Formula  Symmetry  observed  Functional  Result
Bi7SrTe2  R-3m  -  r2SCAN meta-GGA  max. atomic moment 0.08 μ_B; μ_0M_s 0.01 T; absolute spin polarisation at the Fermi level 33 %; FM stabilisation energy against the most favourable competing order 0.0 meV per magnetic atom
ordered YTe0.5Se1.5  Imm2  -  r2SCAN meta-GGA  density 5.69 g cm⁻³; formation energy with respect to competing phases 109 meV atom⁻¹; cohesion energy 4.74 eV/atom; DOS at the Fermi level 0.24 per eV per atom
ZrPbCl2  P-6m2  -  r²SCAN+rVV10  magnetic moment 0.0 μ_B/atom
NiYP  I4_1md  -  r2SCAN meta-GGA  spectral bandwidth of optical hyperbolicity 0.00 eV; chroma 15; CIE L* 71; color coordinate a* 0.00; b* value 15; smallest principal plasma frequency ħω_p 3.18 eV
LuRb2CsF6  P2_1/c  -  r2SCAN meta-GGA  mean atomic volume 21 Å³/atom
SnTl2F6  P-3m1  -  HSE06 hybrid DFT  computed minimum direct band gap 5.44 eV
NaAu2Si2  I4/mmm  -  r2SCAN meta-GGA  E_form -0.2 eV/atom
ZnNaKO2  C2/m  -  DD-r²SCANH with spin-orbit coupling  offset of the lowest direct gap above the band gap computed with DD-r²SCANH 0.00 eV
Sn2TlTe3  P-3m1  -  r²SCAN+rVV10  density 7.10 g cm⁻³; cohesion energy 3.10 eV/atom; DOS at the Fermi level 0.497 per eV per atom
KNO3  R3m  volume = 15.04 Å³/atom (123 K, diffraction)  r2SCAN meta-GGA  mean atomic volume 15 Å³/atom
KI  P6_3/mmc  -  r2SCAN meta-GGA  magnetic moment 0.0 μ_B/atom
NpLi2S3  Cmmm  -  r2SCAN meta-GGA  max. atomic moment 2.92 μ_B; μ_0M_s 0.00 T
tetragonal BaO2  I4/mmm  static permittivity = 10.7 (C11, at 2 MHz)  DFT (PBEsol)  static dielectric constant 16
RuP6S2  C2/m  -  r2SCAN meta-GGA  E_form -0.3 eV/atom
PbAu3AcRa  P3m1  -  DFT (PBEsol)  magnetic moment 0.0 μ_B/atom
WReAl  I4mm  -  r2SCAN meta-GGA  magnetic moment 0.0 μ_B/atom
PbBrCl  Pnma  -  r2SCAN meta-GGA  magnetic moment 0.0 μ_B/atom
Bi2Sr2ICl  P4/nmm  -  r2SCAN meta-GGA  smallest principal plasma frequency ħω_p 0.36 eV; solar-weighted absorptance of a planar surface 39 %; −ε1/ε2 at 633 nm 1.16; reflectivity R(λ = 633 nm) 69 %; daylight transmittance at a film thickness of 10 nm 85 %
Al2Li  I4/mmm  -  phonons alone in PBEsol, at 300 K  300 K mean free path of conduction electrons 14.6 nm
In2Hg2PdCa  Pmma  -  a learned potential, at 300 K with vibrations, on a structure that the potential relaxed and DFT didn't  volume at room temperature from a machine-learned potential including vibrational effects 22.64 Å³/atom
Zr3O3N2  Cmcm  -  r2SCAN meta-GGA  E_form -2.9 eV/atom
Th2BiN2  I4/mmm  density = 10.3 g/cm³ (U2N2Sb type, body-centered tetragonal, X-ray density)  r²SCAN+rVV10  density 10.10 g cm⁻³; formation energy with respect to competing phases -162 meV atom⁻¹; cohesion energy 6.72 eV/atom; DOS at the Fermi level 0.16 per eV per atom
PdFe3LiP12  R-3  -  a learned potential, Reuss's bound at 300 K, on a structure that the potential relaxed and DFT didn't  MLFF Reuss bound on the bulk modulus at room temperature 146.1 GPa
GaNbScC  P-6m2  -  r2SCAN meta-GGA  computed VBM–CBM gap 0.0 eV